DFT (PBEsol) run on BAl3As4 (Amm2) finished: calculated band-gap energy = 0.4 eV
HSE03 run on B20 cobalt monogermanide, 15 GPa finished: calculated band-gap energy = 0.0 eV; vs experiment: CoGe (P213) at ambient pressure: band gap 0 eV (metallic, no gap)
DFT (PBE) run on BaAl2ZrO6 (P4/mmm), at 2.5 GPa finished: calculated band-gap energy = 1.7 eV
PBE+D3 run on Sn4Se5S3 (Cm), -1% uniaxial strain along [100] finished: calculated band-gap energy = 0.4 eV